DFT results

Compound & Symmetry & Case & Theory & Cell volume per atom [Å³/atom] & lab value \\
\hline
orthorhombic ScCuAu & #63 & - & BEEF-vdW & 18.0 & - \\
monoclinic Ba$_{2}$La$_{2}$Nd$_{2}$Mg$_{3}$HfTa$_{2}$O$_{18}$ & #14 & - & r2SCAN meta-GGA & 13.1 & - \\
rhombohedral ScSnS$_{2}$ & #166 & - & r²SCAN+rVV10 & 23.6 & - \\
Sb4Te4SeS & R-3m & - & r²SCAN+rVV10 & 30.7 & - \\
CaTiV2O8 & P21/m & - & r2SCAN meta-GGA & 12.7 & - \\
orthorhombic KCr$_{3}$S$_{3}$ & #69 & - & r2SCAN meta-GGA & 21.8 & - \\
cubic GeTe & #198 & no spin & r2SCAN meta-GGA & 30.2 & GeTe (Fm-3m): volume = 27.27 Å³/atom (diffraction) \\
trigonal V$_{3}$C$_{8}$O$_{6}$ & #162 & - & DFT (PBEsol) & 10.8 & - \\
rhombohedral Zr$_{2}$Ti$_{2}$Mo & #166 & - & r2SCAN meta-GGA & 19.2 & - \\
CsGe2Br5 & P1 & - & r²SCAN+rVV10 & 33.9 & - \\
orthorhombic NbO(PO$_{4}$) & #33 & - & r2SCAN meta-GGA & 16.2 & NbO(PO4) (P4/n): volume = 11.97 Å³/atom (298 K, diffraction) \\
orthorhombic Pb$_{2}$Al$_{2}$O$_{5}$ & #60 & - & HSE06 hybrid DFT & 15.9 & - \\